Calculated properties

With HSEsol, we obtain for PbGe$_2$O$_6$ (P-31m) a theoretical band gap of 2.04 eV.
With DFT (r2SCAN), we obtain for Al$_3$Ca$_2$NaSi$_3$ (P-62m) a volume of 22.7 Å³ per atom.
Calculations on CdI2 (R3m) with r2SCAN+rVV10 yield a volume of 35.9 Å³ per atom. When CdI2 (R3m) is measured, the volume is 35.47 Å³/atom (diffraction).
Calculations on NiCsO$_2$ (I4/mcm) with DFT (r2SCAN) (remark: the magnetic order is undecided) yield a magnetic moment of 0.49 μB per atom.
With DFT (r2SCAN), we obtain for Ba3SrI8 (I4/mmm) a formation energy of -2.03 eV per atom.
Calculations on ZnLiKS$_2$ (I-4m2) with r2SCAN+rVV10 yield a density of 2.91 g/cm³, an energy above competing phases of -33 meV/atom and a cohesive energy of 3.40 eV/atom.
With DFT (r2SCAN), we obtain for LiScBe2Si2 (P-3m1) a shear modulus of 76 GPa and a Young's modulus of 177 GPa.
With DFT (r2SCAN), we obtain for Ca2Rh3Al (R-3m) a density of 6.49 g/cm³, an energy above competing phases of -3 meV/atom, a cohesive energy of 4.66 eV/atom and a states at Fermi level of 0.42 per eV per atom.
Calculations on cubic antiperovskite Mg$_3$PN with DFT (r2SCAN) yield a magnetic moment of 0.00 μB per atom.
With GW (G₀W₀@r2SCAN), we obtain for Rb$_2$GeBr$_6$ (Fm-3m) (start: r²SCAN) a theoretical band gap of 2.76 eV.
With hybrid DFT (HSE06), we obtain for Ta$_3$InSr$_2$O$_{11}$ (P6$_3$/m) a theoretical band gap of 5.60 eV.
With r2SCAN+rVV10, we obtain for Ba3Al2P4 (C2/c) a magnetic moment of 0.00 μB per atom.
Calculations on FeKF$_4$ (Cmc2$_1$) with DFT (r2SCAN) yield a formation energy of -2.82 eV per atom.
Calculations on SnZrLu (Pnma) with DFT (r2SCAN) yield a volume of 25.3 Å³ per atom.
With r2SCAN+U, we obtain for Co$_2$Ba$_2$O$_5$ (Cc) a formation energy of -2.05 eV per atom.
Calculations on RuSrOF$_4$ (C2/c) with DFT (r2SCAN) yield a magnetic moment of 0.00 μB per atom.
Calculations on Cd$_2$TeSe (R3m) with r2SCAN+rVV10 yield a formation energy of -0.60 eV per atom.
Calculations on ReWB (P4/mbm) with DFT (r2SCAN) yield a magnetic moment of 0.00 μB per atom.
With DD-RSH-CAM, we obtain for LiBePO4 (I-4) a theoretical excess of the least direct gap over the band gap by DD-RSH-CAM of 0.51 eV.
With r2SCAN+U, we obtain for MnBrCl (Pna21) a formation energy of -1.41 eV per atom.
Calculations on AuCsI$_2$Cl (C2/m) with DFT (PBE) yield a volume of 41.4 Å³ per atom.
Calculations on Ga$_2$Ir$_2$K (I4/mmm) with DFT (r2SCAN) yield a volume of 19.1 Å³ per atom.
Calculations on UO$_2$Cl (P2$_1$/m) with r2SCAN+rVV10 yield a formation energy of -3.06 eV per atom. In experiments on UO2Cl (phase not stated), the formation enthalpy is -1171.1 kJ/mol, or -3.0344 eV/atom (298.15 K).
With r2SCAN+rVV10, we obtain for monoclinic Cd2AsBr2 (P21/c) a volume of 27.4 Å³ per atom.